DFT results

With DFT (PBEsol), we obtain for Al2 Mn1 (I4/mmm, #139) a largest atomic moment of 1.15 μB, a magnetisation of 0.00 T, a size of the spin polarisation at Fermi level of 0.00 % and a lead of parallel spins over the best other order of -10 meV per magnetic atom. With DFT (r2SCAN), we obtain for Cu2 N1 Zr4 (Fd-3m, #227) (remark: the magnetic order is undecided) a largest atomic moment of 0.11 μB, a magnetisation of 0.11 T and a size of the spin polarisation at Fermi level of 20 %. With DFT (r2SCAN), we obtain for Bi8 Ca8 Se32 Y7 Zr1 (C2/m, #12) a largest atomic moment of 0.46 μB, a magnetisation of 0.00 T and a lead of parallel spins over the best other order of -7 meV per magnetic atom. With r²SCAN+rVV10, we obtain for Cd8 Pd1 Te12 Zn3 (P1, #1) a largest atomic moment of 0.60 μB, a magnetisation of 0.00 T and a lead of parallel spins over the best other order of -55 meV per magnetic atom. With DFT (r2SCAN), we obtain for Co8 Sn1 (I4/mmm, #139) a largest atomic moment of 1.90 μB, a magnetisation of 1.55 T, a size of the spin polarisation at Fermi level of 50 % and a lead of parallel spins over the best other order of 149 meV per magnetic atom. With r²SCAN+U, we obtain for double perovskite Ba2CoMoO6 a largest atomic moment of 2.64 μB, a magnetisation of 0.00 T and a lead of parallel spins over the best other order of -9 meV per magnetic atom. When it is measured, the ordered moment is 2 μB (for Co, 4 K, neutron diffraction). Calculations on Fe1 Ge1 Mn2 (F-43m, #216) with DFT (r2SCAN) yield a largest atomic moment of 3.26 μB, a magnetisation of 0.00 T, a size of the spin polarisation at Fermi level of 0.00 % and a lead of parallel spins over the best other order of -149 meV per magnetic atom. With DFT (r2SCAN), we obtain for B1 Co1 Fe1 (Fmmm, #69) a largest atomic moment of 2.40 μB, a size of the spin polarisation at Fermi level of 59 % and a lead of parallel spins over the best other order of 102 meV per magnetic atom. Calculations on Eu1 Nb1 O6 Pr1 Sr1 (P-1, #2) with r²SCAN+rVV10 (remark: 4f moments left out) yield a largest atomic moment of 6.61 μB, a magnetisation of 0.00 T and a lead of parallel spins over the best other order of -2 meV per magnetic atom. With revTPSS, we obtain for Fe1 Ir5 (Cmmm, #65) a largest atomic moment of 2.59 μB, a magnetisation of 0.00 T, a size of the spin polarisation at Fermi level of 0.00 % and a lead of parallel spins over the best other order of -133 meV per magnetic atom. Calculations on Ga8 O24 V7 Y1 (P-3m1, #164) with r²SCAN+U (remark: the magnetic order is undecided) yield a largest atomic moment of 1.62 μB, a magnetisation of 0.39 T and a lead of parallel spins over the best other order of 0.0 meV per magnetic atom. Calculations on In1 O5 V2 (Cmcm, #63) with DFT (r2SCAN) (remark: the magnetic order is undecided) yield a largest atomic moment of 1.14 μB, a magnetisation of 0.36 T, a size of the spin polarisation at Fermi level of 100 % and a lead of parallel spins over the best other order of 2 meV per magnetic atom. With DFT (r2SCAN), we obtain for Mo1 O6 V3 (R3, #146) a largest atomic moment of 1.49 μB and a magnetisation of 0.00 T. With DFT (r2SCAN), we obtain for Ba3 O8 Ti3 (C2/m, #12) (remark: the magnetic order is undecided) a largest atomic moment of 0.41 μB, a magnetisation of 0.12 T, a size of the spin polarisation at Fermi level of 95 % and a lead of parallel spins over the best other order of 3 meV per magnetic atom. With r²SCAN+U+rVV10, we obtain for Ca1 Cl4 Mn1 (I41/a, #88) a largest atomic moment of 4.38 μB, a magnetisation of 0.00 T and a lead of parallel spins over the best other order of -3 meV per magnetic atom. Calculations on Mg3 Ni1 O4 (Pm-3m, #221) with r²SCANh yield a largest atomic moment of 1.64 μB, a magnetisation of 0.00 T and a lead of parallel spins over the best other order of -154 meV per magnetic atom. With r²SCAN+rVV10, we obtain for Sn1 Ti8 (Cmcm, #63) a largest atomic moment of 0.65 μB, a magnetisation of 0.00 T, a size of the spin polarisation at Fermi level of 0.00 % and a lead of parallel spins over the best other order of -9 meV per magnetic atom. Calculations on Al2 Co1 Zr6 (P-62m, #189) with DFT (r2SCAN) (remark: the magnetic order is undecided) yield a largest atomic moment of 0.11 μB, a magnetisation of 0.08 T, a size of the spin polarisation at Fermi level of 12 % and a lead of parallel spins over the best other order of 2 meV per magnetic atom. With DFT (r2SCAN), we obtain for Ti5Sn2 (C2/m) a largest atomic moment of 0.88 μB, a magnetisation of 0.00 T, a size of the spin polarisation at Fermi level of 0.00 % and a lead of parallel spins over the best other order of -7 meV per magnetic atom. With r²SCAN+rVV10, we obtain for Cl2 Gd1 H1 (P63/mmc, #194) a largest atomic moment of 6.83 μB, a magnetisation of 0.00 T and a lead of parallel spins over the best other order of -4 meV per magnetic atom. Calculations on Ir5 Mn3 (Cmmm, #65) with DFT (r2SCAN) yield a largest atomic moment of 3.51 μB, a magnetisation of 0.22 T, a size of the spin polarisation at Fermi level of 49 % and a lead of parallel spins over the best other order of -200 meV per magnetic atom. Calculations on F6 Na1 U1 (Fm-3m, #225) with r²SCAN+rVV10 (remark: the magnetic order is undecided) yield a largest atomic moment of 0.87 μB, a magnetisation of 0.07 T and a lead of parallel spins over the best other order of 0.0 meV per magnetic atom. Calculations on CoSc8Al7F48 (R-3) with PBE0 (remark: the magnetic order is undecided) yield a largest atomic moment of 3.22 μB and a magnetisation of 0.05 T. With r²SCAN+U+rVV10, we obtain for β-BiFeO3 (Pnma) a largest atomic moment of 3.94 μB, a magnetisation of 0.00 T and a lead of parallel spins over the best other order of -203 meV per magnetic atom. Experimentally, BiFeO3 (rhombohedral R3c) has a saturation magnetisation of 0.0149 T (film, 298 K, weak ferromagnetism, maximum field 30 kOe, substrate contribution subtracted, magnetic hysteresis loop). Experimentally, BiFeO3 (R3c) has an ordered moment of 3.9 μB (for Fe, give or take 0.2, including the spin that spreads onto neighbouring oxygen, at 5 K, by inelastic neutron scattering, on a single crystal). With r²SCAN+rVV10, we obtain for Ga3V(NO2)4(NO3)16 (C2) (remark: the magnetic order is undecided) a largest atomic moment of 1.60 μB, a magnetisation of 0.02 T and a lead of parallel spins over the best other order of 0.0 meV per magnetic atom. With DFT (r2SCAN), we obtain for Fe5 Pd7 (C2/m, #12) a largest atomic moment of 3.42 μB, a magnetisation of 1.23 T, a size of the spin polarisation at Fermi level of 61 % and a lead of parallel spins over the best other order of 29 meV per magnetic atom. With PBE0, we obtain for Cr8 F48 Hf7 Mo1 (I4/mmm, #139) (remark: the magnetic order is undecided) a largest atomic moment of 3.18 μB, a magnetisation of 0.15 T and a lead of parallel spins over the best other order of -7 meV per magnetic atom. Calculations on RbGdMo2O8 (Pbcn) with DFT (r2SCAN) (remark: the magnetic order is undecided) yield a largest atomic moment of 6.87 μB, a magnetisation of 0.00 T and a lead of parallel spins over the best other order of 0.0 meV per magnetic atom. Calculations on Pb15CoTe24 (P1) with r²SCAN+rVV10 yield a largest atomic moment of 2.22 μB, a magnetisation of 0.00 T and a lead of parallel spins over the best other order of -2 meV per magnetic atom. Calculations on HfMn3Pd12 (P4/mmm) with DFT (r2SCAN) (remark: the magnetic order is undecided) yield a largest atomic moment of 4.21 μB, a magnetisation of 0.00 T, a size of the spin polarisation at Fermi level of 0.00 % and a lead of parallel spins over the best other order of -4 meV per magnetic atom. With r²SCAN+U, we obtain for Cr1 K2 O4 Rb1 (Fmm2, #42) (remark: the magnetic order is undecided) a largest atomic moment of 0.77 μB, a magnetisation of 0.00 T and a lead of parallel spins over the best other order of 0.0 meV per magnetic atom. Calculations on Hg7 Mo1 Te16 Tl16 (Cm, #8) with r²SCAN+rVV10 yield a largest atomic moment of 2.52 μB, a magnetisation of 0.00 T and a lead of parallel spins over the best other order of -9 meV per magnetic atom.